Formula; Symmetry; System; Theory; Remark; Result; experiment
rutile SnO2; #136; uniaxially strained by +1% along [001]; DFT (r2SCAN); -; theoretical E_gap 1.51 eV; unstrained SnO2 (P42/mnm): band gap = 3.6 eV (300 K, optical)
MgZnAl4O8; F-43m; -; PBE0@PBE; -; theoretical E_gap 7.13 eV; -
ZrSb2; #70; -; WC; -; theoretical E_gap 0.00 eV; -
HfZrTiO6; #156; -; DFT (PBEsol); -; harmonic average of the effective mass of holes over crystal directions 0.707 m_0; -
HfSSe; P3m1; +3% biaxial strain in the (0001) plane; DFT-LDA; -; lowest zone-centre optic mode frequency (negative when imaginary) 107.0 cm⁻¹; -
PbNiCl4; #12; -4.5% equibiaxial strain in (100), other strain components zero; rev-vdW-DF2; -; "average nearest-neighbour interatomic distance 2.466 angstrom; shortest Ni–X distance (X in the first shell) 2.393 angstrom; first-shell Ni bond distance (max.) 2.401 angstrom"; -
Li2PbZrSe4; #25; constrained to the Li2PbTiSe4 lattice; DFT (PBEsol); -; "average nearest-neighbour interatomic distance 2.649 angstrom; average of the 6 shortest interatomic distances from the Zr site 2.658 angstrom"; -
PbSr3F8; #12; -; DFT (PBEsol); -; heat of formation -3.56 eV atom⁻¹; -
GeSi7; #6; -; hybrid DFT (HSE06); -; theoretical E_gap 0.94 eV; -
Mg3In3Si2; #6; (001)-plane biaxial strain: -3.6%; PET-MAD-S 1.6 (machine-learned potential); -; average volume per atom 21.5 Å3/atom; -
In5Al3P8; #160; R3m ordered phase, 38% dissimilar pairs; DFT (PBEsol); -; "density ρ 3.997 g/cm^3; average nearest-neighbour interatomic distance 2.438 angstrom; a 4.046 angstrom; cell length c 79.36 angstrom"; -
AuReO4; #88; -; DFT (r2SCAN); doubtful: it relaxed to a cell whose proportions differ from the given one's by over 8%; elastic constant C44 -12.33 GPa; -
RhO2; -; two-dimensional structure, both in-plane lattice constants changed by +2%; DFT (r2SCAN); -; density of states within about 0.2 eV of the Fermi energy 0.982 states/eV per atom; -
Ti2ZrCN2; #156; uniaxially strained by +2% along [1-100]; DFT (r2SCAN); -; average volume per atom 10.8 Å3/atom; -
beta-Ta2N; -; under uniaxial strain of +2.4% in the [0001] direction, other dimensions fixed; DFT (PBE); -; "density of states within about 0.2 eV of the Fermi energy 0.371 states/eV per atom; stress along the uniaxial loading direction (positive for tension) 10.27 GPa"; -
Cs2ClBr; #12; (001)-plane biaxial strain: +1.6%; PET-OMat-S (machine-learned potential); -; average volume per atom 48.3 Å3/atom; -
NiAs-type PtSn; #194; -; CHGNet 0.3.0 (machine-learned potential); "doubtful: it relaxed to a cell whose proportions differ from the given one's by over 8%; without LO-TO splitting"; highest-frequency Γ mode without LO–TO splitting 112 cm⁻¹; -
MnPd2Sb; #123; collinear AFM, moments changing sign from one (001) plane to the next; DFT (PBE); -; average volume per atom 16.6 Å3/atom; MnPd2Sb (Fm-3m): volume = 16.57 Å³/atom (diffraction)
Li3PS4; I-42m; -2% uniaxial strain along [110]; PET-OMat-S (machine-learned potential); -; lowest zone-centre optic mode frequency (negative when imaginary) 97.74 cm⁻¹; -
CaCo2B2; Fddd; -; DFT (PBE); -; maximum spin magnetic moment on a single atom 0.000 μB; -
hcp Nb; P63/mmc; -; DFT (PBE); -; average volume per atom 18.7 Å3/atom; Nb (Im-3m): volume = 17.98 Å³/atom (diffraction)
HfTi3O8; #10; -; LAK; doubtful: it includes the strain energy of another functional's geometry; heat of formation -3.51 eV atom⁻¹; -
AlBNP; #187; -; r²SCAN+D3(BJ); -; harmonic average of the effective mass of holes over crystal directions 0.236 m_0; -
TiTaNbC3; #164; P-3m1 ordered phase, 33% dissimilar pairs; SCAN; doubtful: it includes the strain energy of another functional's geometry; energy relative to the P3m1 ordering 0.486 meV/atom; -
Ge3SiC2; #156; under an applied pressure of 3 GPa; DFT (PBE); -; density of states within about 0.2 eV of the Fermi energy 0.306 states/eV per atom; -
AgMnSi; #216; -; SevenNet-l3i5 (machine-learned potential); without LO-TO splitting; highest-frequency Γ mode without LO–TO splitting 185 cm⁻¹; -
Al4TiC4; #164; -; DFT (PBE); -; density of states within about 0.4 eV of the Fermi energy 0.146 states/eV per atom; -
6H-SiC; #186; uniaxially strained by +1% along [11-20]; GLLB-SC; doubtful: the k-points may have missed a band edge, or a crossing of bands; average electron effective mass 0.50 m_0; unstrained SiC (6H, P63mc): electron mass = 0.69 m_e
SnGeTe2; #123; (001)-plane biaxial strain: +3%; PET-OMat-S (machine-learned potential); -; average volume per atom 31.8 Å3/atom; -
HfAsI; #156; (0001)-plane biaxial strain: -2%; PBE+D3(BJ); -; theoretical E_gap 0.96 eV; -
Ge2Bi2Te5; #8; (010)-plane biaxial strain: -1%; PET-OMAD-S (machine-learned potential); -; "E_strain 1.541 meV/atom; average in-plane stress (tensile positive) -0.802 GPa"; -
zincblende GaBi; #216; uniaxially strained by +1.6% along [001]; PBEsol+D3(BJ); doubtful: the k-mesh, or the interpolation on it, may be too coarse; density of states within about 0.2 eV of the Fermi energy 0.087 states/eV per atom; -